Computed values

According to rev-vdW-DF2, RuAg₂O₅ (space group I4mm) has a mean atomic volume of 15 Å3/atom.
At the DFT-PBEsol level, La3In2Ge (space group P-3m1) shows a mean atomic volume of 28 Å3/atom.
At the DFT-PBEsol level, Zr₃Pt₂NiGe₃ (space group Imm2) shows a mean atomic volume of 18 Å3/atom.
According to DFT-PBEsol, NbPd₂ (space group Fmmm) (remark: doubtful: it relaxed to a cell whose proportions differ from the given one's by over 8%) has a mean atomic volume of 16 Å3/atom.
At the MEAM (force field) level, FePt₃ (space group I4/mmm) shows a mean atomic volume of 14 Å3/atom. In the lab, FePt3 (Pm-3m) shows a volume of 14.42 Å³/atom (diffraction).
At the DFT-PBEsol level, ScBiSe (space group P4/nmm) shows a mean atomic volume of 24 Å3/atom.
According to DFT-HSE06, KNa₂H₃Cl₆ (space group C2/m) has a mean atomic volume of 26 Å3/atom.
According to PET-MAD-S 1.6 (machine-learned potential), Ra₂Bi₃SbO₁₂ (space group C2) has a mean atomic volume of 17 Å3/atom.